Simulation summary

- orthorhombic Mg-Y-Cu-Ni compound Mg3Y6Cu2Ni (No. 65), (010) in-plane biaxial strain of +1%: r2SCAN mean atomic volume 24.4 Å^3/atom
- monoclinic Au2HgGeS2Se2 (No. 5): HSE06 mean atomic volume 30.1 Å^3/atom
- cubic CoSbS (No. 198): r2SCAN mean atomic volume 16.5 Å^3/atom [experiment: CoSbS (Pmn21): volume 17.15 Å³/atom (diffraction)]
- trigonal SrCaNI (No. 164), (0001) in-plane biaxial strain of -0.5%: vdW-DF-cx mean atomic volume 24.0 Å^3/atom